First-principles data

When calcium nitride hydride [Fd-3m, #227] is calculated with PET-OMAD-S (machine-learned potential), the polycrystalline P-wave velocity is 6.088 km/s, the polycrystalline transverse sound velocity is 3.324 km/s and the elastic-constant Debye temperature TD is 442.3 K.
We ran PET-MAD-S 1.6 (machine-learned potential) on NbMoSi [Pnma] and found that its lowest ω_opt(Γ) (< 0 if imaginary) is 124.4 cm⁻¹.
We ran PBEsol+DMFT on a neutral palladium antisite on the phosphorus site (Pd_P) in CrPt4PdP [P4/mmm, #123] (28 atoms per supercell) and found that its largest screened d-shell local moment in the paramagnetic phase is 3.370 μB and its largest instantaneous d-shell moment m_inst is 3.646 μB.
Measurements on bulk AgInS2 (Pna21) find a band gap of 1.98 eV (300 K, polarized electroreflectance). When a (100)-oriented surface of orthorhombic silver indium sulfide (7.0 Å thick film) is calculated with HSE06, the calculated bandgap energy is 2.14 eV.
When As substituting for Se (next to 3 Cd and 1 Mg) in MgCd6ZnSe8 [I-4m2] (1 in 16) is calculated with mBEEF (remark: doubtful), the net magnetic moment of the simulation cell (spin only) is 1 μB and the largest on-site spin moment is 0.283 μB.
We ran HISS+SOC on a (100)-cut slab of InBiS2 (ca. 12 Å thick, in the ordered crystal's own setting, outermost S sites occupied by Te) (remark: doubtful) and found that its E_vac − EF is 4.62 eV.
When BaMgAuSiGe [C2221, #20] is calculated with HSE06 (remark: doubtful: it includes the strain energy of another functional's geometry), the E_mix (ref. BaMgAuSi2 and BaMgAuGe2, both I-4m2) is -1.732 meV atom⁻¹.
We ran r²SCAN+rVV10 on TlNbOBr4 [C2, #5] and found that its average spacing between neighboring layers is 6.225 Å.
When tin on the chromium site (Sn_Cr) in AlB2-type chromium diboride (1/8 substitution) is calculated with PBEsol, the density of states N(E) averaged over approximately EF ± 0.4 eV is 0.592 states/eV per atom, the spin polarization around the Fermi energy is 35.87 %, the net magnetic moment of the simulation cell (spin only) is 9.758 μB and the largest on-site spin moment is 1.475 μB.
We ran r²SCAN on a neutral vanadium antisite on the palladium site (site 4 of 5) in VPd14Al [P4/mmm, #123] (32 atoms per supercell) and found that its mean outward relaxation of the nearest neighbours around the defect is -0.008 Å and its maximum host-atom displacement Δr_max is 0.111 Å.
When a neutral sulfur self-interstitial (S_i) in Ta3WS7Se [Cm, #8] (36 atoms per supercell) is calculated with SOGGA, the density of states N(E) averaged over approximately EF ± 0.4 eV is 0.486 states/eV per atom.
We ran LDA on a (010)-oriented surface of W7Ag [Cmmm, #65] (11.1 Å thick film) and found that its E_vac − EF is 5.03 eV.
We ran HSE06 on Hf3Ti3CoSb2 [P-62m, #189] and found that its formation energy from the elements is -0.41 eV atom⁻¹.
We ran r²SCAN on KYTe4 [P4/nbm, #125] and found that its formation energy from the elements is -1.11 eV atom⁻¹.
When a (10-10)-oriented surface of Al5Si [P-62m, #189] (8.4 Å thick film) is calculated with HSE12s, the calculated bandgap energy is 0.00 eV.
We ran r²SCAN+D3(BJ)-ATM on a freestanding sheet of Zr3TaSe8 [C2/m, #12] (N = 2 layers) and found that its cleavage energy is 0.32 J/m^2.
We ran MVS on a neutral gold monovacancy (V_Au) in K2AuAgO4 [Amm2, #38] (32 atoms per supercell) and found that its net magnetic moment of the simulation cell (spin only) is 2.993 μB and its largest on-site spin moment is 0.776 μB.
When a (101)-oriented surface of NbAu2Zn3 [P4/mmm, #123] (11.1 Å thick film) is calculated with r²SCAN, the nearest-neighbor distance averaged over all atoms is 2.652 Å, the film thickness (nucleus to nucleus) is 10.47 Å and the smallest interatomic separation is 2.624 Å.
We ran PBEsol on CSiGe2 [Pmn21, #31] and found that its formation energy from the elements is 0.32 eV atom⁻¹.
We ran r²SCAN+SOC on a neutral Ta vacancy in Ta3W [R-3m] (32-atom cell, W-rich) (remark: doubtful: it includes the strain energy of another functional's geometry) and found that its E_f is 3.40 eV.
When the (101) surface of Cs2TeCl4I2 [I4/mmm] (18.8 Å film) is calculated with r²SCAN+D3(BJ)-ATM, the ionization potential is 5.89 eV.
We ran rev-vdW-DF2 on Cs2AgPbBrCl5 [I4] (remark: doubtful: it includes the strain energy of another functional's geometry) and found that its E_mix (ref. Cs2AgPbCl6 and Cs2AgPbBr6, both I4/m) is 2.923 meV atom⁻¹.
When a neutral tantalum antisite on the molybdenum site (Ta_Mo) (site 1 of 5) in Ta3Mo5 [R3m, #160] (in the tantalum-rich limit, using a cell of 32 atoms) is calculated with rVV10 (remark: doubtful: it includes the strain energy of another functional's geometry), the E_f is -0.33 eV.
When a (100)-oriented surface of Mg4Ag3 [I4/mmm, #139] (6.6 Å thick film) is calculated with HISS, the calculated bandgap energy is 0.00 eV.
We ran HSE06 on CsRbNp2Cu2S6 [Amm2] and found that its largest on-site spin moment is 2.913 μB.
When Br substituting for S (site 2 of 3) in Pb2SSe [Pm] (1 in 6) is calculated with vdW-DF (remark: doubtful: it includes the strain energy of another functional's geometry), the ΔE_sub is -0.01 eV.
When tungsten on the niobium site (W_Nb) (site 3 of 4) in ordered Ta0.375Nb0.625P [Amm2, #38] (1/10 substitution) is calculated with r²SCAN, the ΔE_sub is 1.24 eV.
We ran HSEsol on the (110) surface of Pt2Au [I4/mmm] (9.9 Å film) (remark: doubtful: it includes the strain energy of another functional's geometry) and found that its surface energy is 1.96 J/m^2.
We ran r²SCAN on Zr6IrBiSb [P-6] and found that its formation energy from the elements is -0.69 eV atom⁻¹.
When carbon on the oxygen site (C_O) (site 3 of 3) in tantala [Pmmn, #59] (with 5% carbon) is calculated with PBEsol (remark: doubtful), the net magnetic moment of the simulation cell (spin only) is 0.125 μB and the largest on-site spin moment is 0.063 μB.
When a (11-20)-oriented surface of AlGeO3 [P-31m, #162] (9.7 Å thick film) is calculated with r²SCAN, the calculated bandgap energy is 2.83 eV.
We ran r²SCAN+rVV10 on a neutral Hf vacancy (site 2 of 2) in Hf3GeO8 [P2/m] (24-atom cell) and found that its net magnetic moment of the simulation cell (spin only) is 4 μB and its largest on-site spin moment is 0.726 μB.